Compound	Symmetry	System	Theory	Result	observed
TaW$_{2}$MoAs$_{4}$	#38	-	PET-MAD-S 1.6 (machine-learned potential)	lowest optical phonon at the zone centre (negative if imaginary) 76.05 cm⁻¹	-
ordered MgS$_{0.2}$Se$_{0.8}$	#71	-	GGA-PBEsol	lowest optical phonon at the zone centre (negative if imaginary) 87.05 cm⁻¹; mean electronic relative permittivity 6.399; mean lattice thermal conductivity at 300 K 6.612 W/(m K); mean lattice thermal conductivity at 300 K with a single isotope of each element 6.720 W/(m K); long-wavelength refractive index (mean over directions) 2.530	-
Ag$_{2}$ZnSiS$_{4}$	#82	+0.8% uniaxial strain along [110]	PET-OMat-S (machine-learned potential)	lowest optical phonon at the zone centre (negative if imaginary) 33.29 cm⁻¹	-
HfSnTe4	C2/m	-	r2SCAN+D3(BJ)	lowest optical phonon at the zone centre (negative if imaginary) 31.39 cm⁻¹	-
InPO$_{4}$	#141	-	PET-OMAD-S (machine-learned potential)	lowest optical phonon at the zone centre (negative if imaginary) 94.65 cm⁻¹; mean lattice thermal conductivity at 300 K 6.919 W/(m K); lattice thermal conductivity across the c axis at 300 K 6.094 W/(m K); lattice thermal conductivity along the c axis at 300 K 8.567 W/(m K); mean lattice thermal conductivity at 300 K with a single isotope of each element 6.928 W/(m K)	-
Li2MgC2O6	R-3m	-	MACE-MPA-0 (machine-learned potential)	lowest optical phonon at the zone centre (negative if imaginary) -184.8 cm⁻¹	-
Ir$_{4}$PdAuZn$_{6}$	#139	+2% uniaxial strain along [001], other dimensions held	r²SCAN	lowest optical phonon at the zone centre (negative if imaginary) 65.87 cm⁻¹	-
CsRbLa$_{2}$O$_{4}$	#187	-	r2SCAN+D3(BJ)	lowest optical phonon at the zone centre (negative if imaginary) 36.74 cm⁻¹; mean electronic relative permittivity 3.714; long-wavelength refractive index (mean over directions) 1.927; birefringence (extraordinary less ordinary index) -0.115	-
ZnGeO$_{3}$	#155	-	GGA-PBEsol	lowest optical phonon at the zone centre (negative if imaginary) 93.75 cm⁻¹; mean lattice thermal conductivity at 300 K 6.940 W/(m K); lattice thermal conductivity across the c axis at 300 K 6.120 W/(m K); mean lattice thermal conductivity at 300 K with a single isotope of each element 7.050 W/(m K)	-
HfFeNiSi$_{2}$	#119	-0.8% uniaxial strain along [001]	PET-OMat-S (machine-learned potential)	lowest optical phonon at the zone centre (negative if imaginary) 123.9 cm⁻¹	-
ordered WGe$_{0.5}$Si$_{1.5}$	#123	-	HSE	lowest optical phonon at the zone centre (negative if imaginary) 136.7 cm⁻¹	-
LiAuMoO4	I-4, #82	-	GGA-PBEsol	lowest optical phonon at the zone centre (negative if imaginary) -74.70 cm⁻¹; mean electronic relative permittivity 4.746; long-wavelength refractive index (mean over directions) 2.179; birefringence (extraordinary less ordinary index) 0.235	-
CeSnO4	P4/mmm	-4.5% biaxial strain in the (001) plane	HISS	lowest optical phonon at the zone centre (negative if imaginary) -332.5 cm⁻¹	-
BaRh$_{2}$GaAs	#107	-	SevenNet-0 (machine-learned potential)	lowest optical phonon at the zone centre (negative if imaginary) 61.46 cm⁻¹	-
B7NP6	I-4m2	-	GGA-PBEsol	lowest optical phonon at the zone centre (negative if imaginary) 104.0 cm⁻¹	-
c-Zr3N4	I-43d	-0.5% biaxial strain in the (110) plane	GGA-PBEsol	lowest optical phonon at the zone centre (negative if imaginary) 142.6 cm⁻¹	-
VRu$_{2}$Mg	#225	at 10 GPa	r²SCAN	lowest optical phonon at the zone centre (negative if imaginary) 179.9 cm⁻¹	-
Co$_{4}$Zn	#87	at 16 GPa	PET-OMat-S (machine-learned potential)	lowest optical phonon at the zone centre (negative if imaginary) 210.4 cm⁻¹	-
GeSiC2	P-6m2	+1% uniaxial strain along [11-20]	rev-vdW-DF2	lowest optical phonon at the zone centre (negative if imaginary) 41.29 cm⁻¹	-
AuAg$_{4}$Sn	#12	-	r²SCAN	lowest optical phonon at the zone centre (negative if imaginary) 53.69 cm⁻¹	-
HfNi$_{2}$Si$_{2}$	#139	at 20 GPa	PET-MAD-S 1.6 (machine-learned potential)	lowest optical phonon at the zone centre (negative if imaginary) 175.9 cm⁻¹	-
K$_{2}$S$_{2}$O$_{5}$	#11	-2.25% biaxial strain in the (001) plane	GGA-PBEsol	lowest optical phonon at the zone centre (negative if imaginary) 48.63 cm⁻¹	-
tetragonal zircon BiVO$_{4}$	-	+1.5% uniaxial strain along [001]	r²SCAN	lowest optical phonon at the zone centre (negative if imaginary) 58.78 cm⁻¹; mean lattice thermal conductivity at 300 K 1.808 W/(m K); lattice thermal conductivity across the c axis at 300 K 1.590 W/(m K); lattice thermal conductivity along the c axis at 300 K 2.244 W/(m K); mean lattice thermal conductivity at 300 K with a single isotope of each element 1.808 W/(m K)	unstrained BiVO4 (C2/c): thermal conductivity 1.74 W/(m K) (polycrystal, 96% dense, 295 K, laser flash diffusivity with DSC heat capacity)
Sn$_{2}$CGe	#42	-	SevenNet-0 (machine-learned potential)	lowest optical phonon at the zone centre (negative if imaginary) 54.40 cm⁻¹	-
MgLu$_{3}$O	#47	-	GGA-PBEsol	lowest optical phonon at the zone centre (negative if imaginary) 75.31 cm⁻¹; electron-phonon coupling constant λ 0.404; electrons' mean free path at 300 K 4.935 nm	-
ordered InP$_{0.2}$As$_{0.8}$	#119	+2.4% biaxial strain in the (001) plane, other dimensions held	SevenNet-l3i5+D3(BJ) (machine-learned potential)	lowest optical phonon at the zone centre (negative if imaginary) 43.52 cm⁻¹	-
ordered Ge$_{0.625}$Si$_{0.375}$	#160	-	MACE-MPA-0 (machine-learned potential)	lowest optical phonon at the zone centre (negative if imaginary) 61.32 cm⁻¹	-
Ta2Cr3Mn	R-3m	-	HSE	lowest optical phonon at the zone centre (negative if imaginary) 140.7 cm⁻¹	-
In$_{2}$NAs	#160	-	PET-OMat-S (machine-learned potential)	lowest optical phonon at the zone centre (negative if imaginary) 53.12 cm⁻¹	-
CdHgZn3S5	R3m	-	GGA-PBEsol	lowest optical phonon at the zone centre (negative if imaginary) 25.69 cm⁻¹	-
B20 PtAl	#198	-	HISS	lowest optical phonon at the zone centre (negative if imaginary) 99.22 cm⁻¹	-
Y$_{2}$CBr$_{2}$	#166	-	r2SCAN+D3(BJ)	lowest optical phonon at the zone centre (negative if imaginary) 79.53 cm⁻¹	-